Simulation summary

formula & symmetry & system & measured & functional & remark & V/N [Å³/atom] \\
\hline
rhombohedral Ni$_3$Se$_2$ & R32 & - & volume = 15.21 Å³/atom (diffraction) & DFT (PBE) & - & 15 \\
trigonal SrAlSiH & P3m1 & - & - & DFT (PBEsol) & - & 18 \\
anti-CdCl2-type Cs$_2$O & - & - & volume = 33.10 Å³/atom (diffraction) & DFT (PBEsol) & - & 34 \\
L12 ScAl$_3$ & Pm$\bar{3}$m & at 5 GPa & - & DFT (PBE) & - & 16 \\
CaC2-I & I4/mmm & +1.5% uniaxial strain along [110] & unstrained CaC2 (P-1): volume = 16.32 Å³/atom (diffraction) & DFT (PBEsol) & - & 16 \\
LuBi2O4Br & P4/mmm & - & volume = 16.82 Å³/atom (diffraction) & DFT (r2SCAN) & - & 17 \\
trigonal CaMg$_2$Sb$_2$ & P$\bar{3}$m1 & - & volume = 28.51 Å³/atom (diffraction) & PET-OMAD-S+D3(BJ) (machine-learned potential) & - & 26 \\
Rb3KI4 & Pm-3m & - & - & DFT (PBE) & - & 51 \\
B11 ZrAg & P4/nmm & - & volume = 19.85 Å³/atom (diffraction) & MACE-MPA-0 (machine-learned potential) & doubtful: it relaxed to a cell whose proportions differ from the given one's by over 8% & 20 \\
antifluorite Mg2Sn & Fm-3m & at 2 GPa & Mg2Sn (Fm-3m) at ambient pressure: volume = 25.73 Å³/atom (diffraction) & DFT (PBEsol) & - & 25 \\
rock salt HfN & Fm$\bar{3}$m & at 4.5 GPa & HfN (Fm-3m) at ambient pressure: volume = 11.53 Å³/atom (diffraction) & SevenNet-0 (machine-learned potential) & - & 11 \\
tetragonal CaMgS$_2$ & P4/mmm & - & - & DFT (PBEsol) & - & 20 \\